First-principles data

According to r2SCAN meta-GGA, MgGa2N2F2 (space group F-43m) (on the lattice of MgAl2N2F2) has a mean distance to the nearest neighbour of 1.946 Å and a mean distance from the Ga site to its 3 nearest neighbours of 1.926 Å. According to DFT (PBE), zinc-blende GaBi (space group F-43m) has a volume of 33.6 Å³/atom. According to WC, tetragonal InSnTe₂ (space group P4/mmm) has a density of states within about 0.2 eV of the Fermi level of 0.434 states/eV per atom and a mean Fermi velocity of 5.839 10⁵ m/s. At the HSE06@PBE level, HfO2 (space group Pca21) shows a calculated smallest direct gap of 6.476 eV. As measured, HfO2 (phase not stated) has a smallest direct gap of 5.9 eV. According to LAK, bcc In has a volume of 29.5 Å³/atom. Experimentally, In (I4/mmm) has a volume of 25.49 Å³/atom (diffraction). At the r2SCAN meta-GGA level, trigonal GeSi₂ (space group P-3m1) (-1% (0001) biaxial strain) shows a mean electron mass of 0.27 m_e. At the MACE-MPA-0 (machine-learned potential) level, Si3C (space group R3m) shows a volume of 14.7 Å³/atom. According to DFT (PBEsol), cubic WS₃ (space group Pm-3m) (+2.4% (111) biaxial strain) (remark: without LO-TO splitting) has a top optical phonon of 370 cm-1.